Calculated properties

PET-MAD-S 1.6 (machine-learned potential) run on ordered In₀.₃₇₅Al₀.₆₂₅Sb (space group P3m1, no. 156) (remark: without LO-TO splitting) finished: maximum zone-center phonon frequency (no LO-TO splitting) = 320 1/cm
MACE-MPA-0 (machine-learned potential) run on Sn7Ge (space group Cm) (remark: without LO-TO splitting) finished: maximum zone-center phonon frequency (no LO-TO splitting) = 182 1/cm
GGA-PBEsol run on wurtzite SiC (remark: without LO-TO splitting) finished: maximum zone-center phonon frequency (no LO-TO splitting) = 828 1/cm; vs measured: SiC (3C (zinc blende), F-43m): highest zone-centre phonon = 797.5 cm⁻¹ (292 K, FTIR reflectance)
SevenNet-0 (machine-learned potential) run on α-Ti (space group P63/mmc) (remark: without LO-TO splitting) finished: maximum zone-center phonon frequency (no LO-TO splitting) = 82 1/cm
GGA-PBEsol run on zinc-blende GaAs (space group F-43m), -1.5% biaxial strain in the (001) plane (remark: without LO-TO splitting) finished: maximum zone-center phonon frequency (no LO-TO splitting) = 269 1/cm; vs measured: unstrained GaAs (F-43m): highest zone-centre phonon = 269.1 cm⁻¹ (polycrystal, 295 K, micro-Raman)
PET-MAD-S 1.6 (machine-learned potential) run on gallium aluminum phosphide (GaAl₂P₃) (space group P3m1, no. 156) (remark: without LO-TO splitting) finished: maximum zone-center phonon frequency (no LO-TO splitting) = 448 1/cm
GGA-PBE run on RbPbBr3 (space group Pm-3m), at 2 GPa (remark: without LO-TO splitting) finished: maximum zone-center phonon frequency (no LO-TO splitting) = 129 1/cm
GGA-PBEsol run on CsCl-type ZnAu, -2% isotropic strain within the (001) plane (remark: without LO-TO splitting) finished: maximum zone-center phonon frequency (no LO-TO splitting) = 154 1/cm
PET-OMat-S+D3(BJ) (machine-learned potential) run on HfSSe (space group P-3m1, no. 164), at 8 GPa (remark: without LO-TO splitting) finished: maximum zone-center phonon frequency (no LO-TO splitting) = 354 1/cm
LDA run on TiSi (space group Cmmm), -0.8% uniaxial strain along [001] (remark: without LO-TO splitting) finished: maximum zone-center phonon frequency (no LO-TO splitting) = 376 1/cm
GGA-PBEsol run on barium titanium tin oxide (Ba₂TiSnO₆) (space group Fm-3m, no. 225) (remark: without LO-TO splitting) finished: maximum zone-center phonon frequency (no LO-TO splitting) = 747 1/cm
MS2 run on BiInPBr, two-dimensional structure, strained +2% along both in-plane axes (remark: without LO-TO splitting) finished: maximum zone-center phonon frequency (no LO-TO splitting) = 245 1/cm
RPBE run on PbBaF₂I₂ (space group R-3m, no. 166) (remark: without LO-TO splitting) finished: maximum zone-center phonon frequency (no LO-TO splitting) = 192 1/cm
GGA-PBEsol run on t-Te (remark: without LO-TO splitting) finished: maximum zone-center phonon frequency (no LO-TO splitting) = 126 1/cm; vs measured: highest zone-centre phonon = 141.2 cm⁻¹ (powder, Raman)
CHGNet 0.3.0 (machine-learned potential) run on lanthanum iron aluminum oxide (La₂FeAlO₆) (space group R-3, no. 148) (remark: without LO-TO splitting) finished: maximum zone-center phonon frequency (no LO-TO splitting) = 737 1/cm
SevenNet-0 (machine-learned potential) run on NbZr2GeO8 (space group Pmm2) (remark: without LO-TO splitting) finished: maximum zone-center phonon frequency (no LO-TO splitting) = 637 1/cm